DFT results

When cubic titanium dichloride (TiCl2) in Fm-3m, no. 225 is calculated with SevenNet-l3i5 (machine-learned potential), the volume is 21 Å³ per atom. When rock-salt hafnium carbide in Fm-3m, no. 225 (+1% (110) biaxial strain) is calculated with DFT (r2SCAN), the volume is 13 Å³ per atom. When TiTa3 in Cmmm is calculated with DFT (PBEsol), the volume is 17 Å³ per atom. We ran DFT (PBEsol) on tetragonal AgAl in P4/nmm, no. 129 and found that its volume is 16 Å³ per atom. When AgAl (R-3m) is measured, the volume is 17.18 Å³/atom (diffraction).